Simulation summary

When Sc2Ti2BiSb [Cmmm] is calculated with hybrid DFT (HSE06), the computed band gap is 0.0 eV.
We ran vdW-DF2 on Fe₅PdNi₆ [No. 65] and found that its density of states within about 0.4 eV of the Fermi level is 0.961 states/eV per atom, its spin polarisation near the Fermi level is -33.42 % and its largest spin moment on one atom is 2.619 μB.
We ran DFT (r2SCAN) on Al₃Mo₁₃ [No. 38] and found that its density of states within about 0.4 eV of the Fermi level is 0.627 states/eV per atom.
We ran TASK on MgPt₅Sn [No. 123] and found that its reflectance at 589 nm is 61.43 %, its refractive index at 589 nm is 3.019, its extinction coefficient at 589 nm is 3.893, its refractive index at 193 nm is 1.323 and its extinction coefficient at 193 nm is 1.665.
We ran DFT (r2SCAN) on Cu₃AgTiTe₄ [No. 23] (biaxially strained by -0.8% in the (001) plane) and found that its energy relative to the unstrained cell is 0.815 meV/atom and its mean in-plane stress, positive in tension is -0.585 GPa.
When Zn3Al2Se6 [R3] is calculated with hybrid DFT (HSE06), the computed smallest direct gap is 2.845 eV.
When unstrained Fe3Al (D03, Fm-3m) is measured, the ordered moment is 1.46 μB (for Fe, Fe1 site). When Fe3Al [Fm-3m] (+2% biaxial strain in the (111) plane, other dimensions held) is calculated with hybrid DFT (HSE06), the density of states within about 0.2 eV of the Fermi level is 0.444 states/eV per atom, the spin polarisation near the Fermi level is -45.53 % and the largest spin moment on one atom is 2.891 μB.
We ran DFT (PBEsol) on Cr₃Fe [No. 63] (biaxially strained by -2.4% in the (001) plane) and found that its net moment is 0.4 μB/atom.
We ran DFT (PBEsol) on AlPbSb [No. 164] and found that its density of states within about 0.2 eV of the Fermi level is 0.183 states/eV per atom.
When Ga₂Ge₂O₇ [No. 15] is calculated with MACE-MPA-0 (machine-learned potential), the energy of formation is -1.9 eV/atom.
In experiments on Nb (bcc, Im-3m), the Debye temperature is 276 K (calorimetric). We ran ADP (force field) on Nb [Fd-3m] and found that its elastic Debye temperature is 307.9 K.
When Ni₅ZnAl₂ [No. 65] is calculated with PET-OMat-S (machine-learned potential), the volume is 12 Å³/atom.